Compound, Symmetry, System, Method, Remark, Highest-frequency Γ mode without LO–TO splitting [1/cm], experiment
ZnAsS, "Pmn21, orthorhombic", -, GGA-PBEsol, without LO-TO splitting, 370, -
Tl2SCl4IBr, I4mm, on the lattice of Cs2SCl4IBr, MACE-MPA-0 (machine-learned potential), without LO-TO splitting, 260, -
kesterite CZTSe, "I-4, tetragonal", -, PET-OMAD-S+D3(BJ) (machine-learned potential), without LO-TO splitting, 232, "highest zone-centre phonon = 236 cm⁻¹ (powder, Raman)"
InAl3P3As, "P3m1, trigonal", -, HISS, without LO-TO splitting, 473, -